* TeSe2 in C2, -1% uniaxial strain along [010]: rVV10 (remark: doubtful: it relaxed to a cell whose proportions differ from the given one's by over 8%) lowest Γ-point phonon frequency excluding acoustic modes (imaginary reported as negative) 97.07 cm^-1
* LaNi2PC in Cmcm, no. 63: vdW-DF2 DOS near E_F (about ±0.2 eV) 0.859 states/eV per atom
* IrSi in P4/nmm, no. 129: DFT-PBEsol volume 13.7 Å³/atom; vs expt.: IrSi (Pnma): volume = 13.99 Å³/atom (diffraction)
* BaSrPF in P4/nmm, no. 129: DFT (r2SCAN) lowest Γ-point phonon frequency excluding acoustic modes (imaginary reported as negative) 31.23 cm^-1, average high-frequency dielectric constant 5.410, long-wavelength index of refraction (isotropic average) 2.326
* BeZnTe2 in P3m1, -2.25% biaxial strain in the (0001) plane: hybrid DFT (HSE06) theoretical energy band gap 2.35 eV
* ZrGa2-type TiAl2, (100)-plane biaxial strain: -1%: MS-B86bl volume 15.8 Å³/atom; vs expt.: unstrained TiAl2 (Cmmm): volume = 16.09 Å³/atom (diffraction)
* In4HgSeTe2 in P2/m, no. 10, under 4 GPa pressure: HSEsol theoretical energy band gap 0.00 eV
* Cu3PS4 in P-43m, no. 215: DFT (r2SCAN) (remark: doubtful: the gap is so narrow that the bands may be crossed or inverted) theoretical min. direct gap 0.518 eV
* SrCu2Ga3 in P6/mmm: r2SCAN+rVV10 theoretical energy band gap 0.00 eV
* Sc2IrNi3 in R-3m, no. 166: rSCAN (remark: doubtful: it includes the strain energy of another functional's geometry) E_form -0.64 eV/atom
* NiAlGe in F-43m: DFT-PBEsol (remark: without LO-TO splitting) highest Γ-point phonon frequency 294 cm^-1
* Mo2AlSb3 in P-4m2, no. 115: MACE-MPA-0 (machine-learned potential) volume 19.3 Å³/atom
* AgGa2AsTe2 in I-4m2, no. 119: SevenNet-0 (machine-learned potential) volume 28.9 Å³/atom
* Ti3Ir2PtAl3 in P-62m, no. 189: SevenNet-l3i5 (machine-learned potential) G_Hill 43.62 GPa, Young's modulus E in the Hill approximation 120.4 GPa, elastic stiffness constant C11 259.3 GPa, elastic stiffness constant C12 170.1 GPa, elastic stiffness constant C13 131.0 GPa, elastic stiffness constant C33 177.1 GPa
* YNi4Sn in Cmmm, no. 65, at the lattice parameters of YNi4Ge: hybrid DFT (HSE06) (remark: without LO-TO splitting) highest Γ-point phonon frequency 380 cm^-1
* ordered YInSe2.5S0.5 in Cm, no. 8: rVV10 length of lattice vector a 20.47 angstrom, b-axis length 4.178 angstrom, c lattice constant 7.230 angstrom, density 4.789 g/cm^3, average nearest-neighbor distance ⟨d_NN⟩ 2.684 angstrom, β (conventional cell) 110.7 degrees